Bi2Se2Cl7 [P4/n]
functional: HSE06
calculated least direct gap: 2.25 eV
calculated band gap with spin-orbit coupling: 2.15 eV
calculated least direct gap with spin-orbit coupling: 2.20 eV

SrF4 [C2/m]
functional: HSE06
calculated least direct gap: 3.79 eV
calculated band gap with spin-orbit coupling: 3.75 eV

Ag₂PtF₈ [C2/m, monoclinic]
functional: r²SCAN
calculated least direct gap: 0.68 eV
calculated band gap with spin-orbit coupling: 0.37 eV

AgCrSnS4 [Imma]
functional: HSE06
calculated least direct gap: 1.39 eV
calculated band gap with spin-orbit coupling: 1.38 eV

GdTa7O19 [P-6c2]
functional: HSE06
calculated least direct gap: 4.80 eV
calculated band gap with spin-orbit coupling: 4.64 eV

Rb₂SrCdBr₆ [P2₁/c, monoclinic]
functional: HSE06
calculated least direct gap: 4.78 eV
calculated band gap with spin-orbit coupling: 4.54 eV
calculated least direct gap with spin-orbit coupling: 4.61 eV

BaSrTeS [R3m, rhombohedral]
functional: HSE06
calculated least direct gap: 2.87 eV
calculated band gap with spin-orbit coupling: 2.08 eV
calculated least direct gap with spin-orbit coupling: 2.75 eV

Ag₆Se₂S [C2/c, monoclinic]
functional: HSE06
calculated least direct gap: 1.38 eV
calculated band gap with spin-orbit coupling: 1.37 eV

AlSbI₆ [C2/m, monoclinic]
functional: HSE06
calculated least direct gap: 2.68 eV
calculated band gap with spin-orbit coupling: 2.46 eV
calculated least direct gap with spin-orbit coupling: 2.51 eV

RbLiAg₂Br₄ [I222, orthorhombic]
functional: r2SCAN+rVV10
calculated least direct gap: 2.85 eV

CsUCl6 [R-3m]
functional: HSE06
calculated least direct gap: 3.70 eV

C₁₄H₁₉NO₂ [P2₁, monoclinic]
functional: HSE06
calculated least direct gap: 4.53 eV
calculated band gap with spin-orbit coupling: 4.50 eV

AgV₂F₁₂ [P1̄, triclinic]
functional: HSE06
calculated least direct gap: 3.16 eV

LaYNpO₆ [P3̄1c, trigonal]
functional: HSE06
calculated least direct gap: 3.99 eV

NiCrO₃ [P1̄, triclinic]
functional: HSE06
calculated least direct gap: 2.08 eV

AgCrO₃F [C2/m, monoclinic]
functional: HSE06
calculated least direct gap: 2.85 eV
calculated band gap with spin-orbit coupling: 2.75 eV

C₁₈H₁₇F₃N₂ [P1̄, triclinic]
functional: r2SCAN+rVV10
calculated least direct gap: 2.96 eV

Na2CdSi2O6 [Pmn21]
functional: HSE06
calculated least direct gap: 4.80 eV
calculated band gap with spin-orbit coupling: 4.80 eV

Pr₂O₂(CO₃) [Cmcm, orthorhombic]
functional: HSE06
remark: 4f levels left out
calculated least direct gap: 5.46 eV

RbGd(SO₄)₂·H₂O [P2₁/c, monoclinic]
functional: HSE06
calculated least direct gap: 7.40 eV

KSbF₅ [Cm, monoclinic]
functional: r²SCAN
calculated least direct gap: 4.13 eV
calculated band gap with spin-orbit coupling: 3.82 eV

Ag₂SnSiTe₄ [Fmm2, orthorhombic]
functional: HSE06
calculated least direct gap: 0.88 eV
calculated band gap with spin-orbit coupling: 0.69 eV
calculated least direct gap with spin-orbit coupling: 0.81 eV

Pb3CrO6 [Cmc21]
functional: HSE06
calculated least direct gap: 2.26 eV
calculated band gap with spin-orbit coupling: 2.24 eV
calculated least direct gap with spin-orbit coupling: 2.25 eV

AmAsO₄ [I4₁/a, tetragonal]
functional: HSE06
calculated least direct gap: 3.59 eV

MgAl₂(AsO₄)₂(OH)₂·8H₂O [P1̄, triclinic]
functional: HSE06
calculated least direct gap: 6.39 eV
calculated band gap with spin-orbit coupling: 6.30 eV

TlSr2MnCl8 [P2/m]
functional: r2SCAN+U+rVV10
calculated least direct gap: 0.16 eV
calculated band gap with spin-orbit coupling: 0.15 eV

Li₂PdO₃ [C2/m, monoclinic]
functional: HSE06
calculated least direct gap: 3.39 eV
calculated band gap with spin-orbit coupling: 3.20 eV
experiment: band gap 2.29 eV (UV-vis diffuse reflectance)

SrPbSe2 [P4/mmm]
functional: r2SCAN+rVV10
calculated least direct gap: 1.10 eV
calculated band gap with spin-orbit coupling: 0.35 eV

Cs₂TcF₇ [C2/c, monoclinic]
functional: r²SCAN
calculated least direct gap: 2.29 eV

Cs₆GaBi₃ [P2₁/m, monoclinic]
functional: r2SCAN+rVV10
calculated least direct gap: 0.66 eV
calculated band gap with spin-orbit coupling: 0.35 eV

Cs₄US₅ [I4, tetragonal]
functional: r2SCAN+rVV10
calculated least direct gap: 1.18 eV
calculated band gap with spin-orbit coupling: 0.96 eV

Cs₃AuGe₄ [Pmmn, orthorhombic]
functional: r²SCAN
calculated least direct gap: 1.20 eV
calculated band gap with spin-orbit coupling: 0.99 eV